First-principles data

We ran PET-OMAD-S (machine-learned potential) on In3PAsSb (Pm, No. 6) (+1% biaxial strain in the (001) plane) and found that its E(ε) − E(0) is 1.860 meV atom⁻¹ and its mean in-plane stress (negative in compression) is 1.008 GPa.
We ran r2SCAN meta-GGA on ZrCrSb (Pnma) (+1.6% uniaxial strain along [010], other dimensions held) and found that its net magnetization is 0.00 Bohr magnetons per atom.
We ran DFT (PBEsol) on AlGaPSb (P3m1, No. 156) (+1.12% shear strain between [0001] and [11-20]) and found that its lowest zone-center optical phonon frequency (negative if imaginary) is 51.71 1/cm.
When Be2GeSiAs4 (Ama2) is calculated with HSE06 hybrid DFT, the calculated E_gap is 0.91 eV.
When the sodium gallium germanide Na4Ga3Ge (Pmm2, No. 25) is calculated with DFT (PBEsol), the density of states within about 0.2 eV of the Fermi energy is 0.527 states/eV per atom.
We ran r2SCAN meta-GGA on the magnesium zirconium hafnium nitride Mg2ZrHfN4 (P2/m, No. 10) and found that its average Hf-site bond length (6 nearest neighbors) is 2.200 Å.
When the zirconium sulfide ZrS3 (Cmcm, No. 63) (+0.5% uniaxial strain along [001]) is calculated with r2SCAN+D3(BJ), the electron effective mass m* is 0.79 mₑ.
When C6H2Cl2O4 (P21/c, No. 14) (-1% biaxial strain in the (001) plane) is calculated with DD-r2SCANH, the calculated lowest direct band-gap energy E_dir is 3.337 eV.
We ran HSE06 hybrid DFT on the barium lead titanium oxide BaPbTi2O6 (Pmm2, No. 25) and found that its calculated E_gap is 3.31 eV.
We ran HSE06+D3(BJ) on C10H8Br2Cl2N2Pt (P-1, No. 2) (at 1 GPa) and found that its lowest zone-center optical phonon frequency (negative if imaginary) is 43.17 1/cm.
We ran HLE16 on Cu3Na3As2Se2S6 (P1, No. 1) and found that its orientationally averaged effective hole mass (harmonic average) is 1.248 mₑ.
When the magnesium beryllium nickel selenide Mg5BeNiSe8 (Immm, No. 71) is calculated with PET-MAD-S 1.6 (machine-learned potential), the Hill-averaged shear modulus GH is 36.13 GPa, the Young's modulus (Voigt–Reuss–Hill average) is 89.46 GPa, the Poisson's ratio (Voigt–Reuss–Hill average) is 0.238, the longitudinal sound velocity vl (polycrystalline) is 4.851 km/s, the polycrystalline shear wave velocity is 2.845 km/s and the Debye temperature derived from elastic moduli is 343.9 K.
We ran mBJ on SiO2 (P6322, No. 182) and found that its median energy of optical transitions is 17.69 eV.
When intermetallic Mn3FeCo2Ni6 (Pmm2, No. 25) (on the lattice of Mn3FePt2Ni6) is calculated with DFT (PBEsol), the average nearest-neighbor distance is 2.510 Å and the average Co-site bond length (12 nearest neighbors) is 2.543 Å.
We ran HSE06+D3 on C2HgN2Se2 (C2/m, No. 12) (at 1 GPa) and found that its calculated E_gap is 2.86 eV.
When intermetallic Nb6MoRu (Pmmm, No. 47) is calculated with DFT (PBEsol), the average volume per atom is 16.6 A^3/atom.
We ran SevenNet-l3i5 (machine-learned potential) on the zirconium nickel germanide Zr3Ni4Ge4 (Immm, No. 71) (-1.2% biaxial strain in the (001) plane) and found that its E(ε) − E(0) is 3.938 meV atom⁻¹ and its mean in-plane stress (negative in compression) is -3.523 GPa.
When Pt3Al (Pm-3m) is calculated with SevenNet-0 (machine-learned potential), the average volume per atom is 15.1 A^3/atom.
When Sc2S2Se (Immm, No. 71) (+3% shear strain between [001] and [100]) is calculated with HSE06 hybrid DFT, the electron effective mass m* is 0.45 mₑ.
When Cu3Au-type Ir3Zr is calculated with r2SCAN meta-GGA, the average volume per atom is 15.5 A^3/atom. Measurements on it find a volume of 15.29 Å³/atom (diffraction).
When intermetallic Nb6Mo (C2/m, No. 12) is calculated with PET-OMat-S (machine-learned potential), the lowest zone-center optical phonon frequency (negative if imaginary) is 91.54 1/cm.
We ran r2SCAN meta-GGA on the calcium magnesium oxide CaMgO4 (P-1, No. 2) (P-1 order with 58% unlike pairs) and found that its formation energy per atom is -2.00 eV atom⁻¹.
We ran DFT (PBEsol) on ε-NbN (at 1.5 GPa, started as P63/mmc) and found that its calculated E_gap is 0.00 eV. In experiments on NbN (δ, cubic, Fm-3m) at ambient pressure, the band gap is 0 eV (a metal, no gap).
We ran DFT (PBEsol) on the barium silver aluminum fluoride BaAgAlF6 (P312, No. 149) and found that its average volume per atom is 16.2 A^3/atom.
We ran MACE-MPA-0 (machine-learned potential) on the cadmium gold phosphide CdAuP (P63/mmc, No. 194) and found that its lowest zone-center optical phonon frequency (negative if imaginary) is -91.90 1/cm.
We ran SevenNet-l3i5+D3(BJ) (machine-learned potential) on LaLuCl2Br4 (C2) and found that its K0 is 10 GPa.
We ran PET-MAD-S 1.6 (machine-learned potential) on Cd2SeTe (P-4m2) and found that its average volume per atom is 32.0 A^3/atom.
When NiAl4 (I4/m) (+1.2% biaxial strain in the (001) plane) is calculated with r2SCAN meta-GGA, the lattice parameter along the a axis is 6.173 Å, the length of lattice vector c is 3.788 Å, the theoretical density is 3.833 g/cm^3, the average nearest-neighbor distance is 2.677 Å, the distance from aluminum to the closest atom in its first coordination shell is 2.671 Å and the distance from Al to its farthest first-shell neighbor is 2.845 Å.
When InCuSi2O6 (R3, No. 146) is calculated with sX-LDA, the calculated lowest direct band-gap energy E_dir is 3.007 eV.
When MgCoAu2B (P4/mmm) is calculated with PET-OMat-S (machine-learned potential), the lowest zone-center optical phonon frequency (negative if imaginary) is -46.13 1/cm.
When BaPd2Sb2 (I4/mmm) (+3.6% uniaxial strain along [100]) is calculated with SCAN, the calculated E_gap is 0.00 eV.
When Bi3ScSb2Te9 (P3m1, No. 156) is calculated with PBE0, the calculated lowest direct band-gap energy E_dir is 1.183 eV.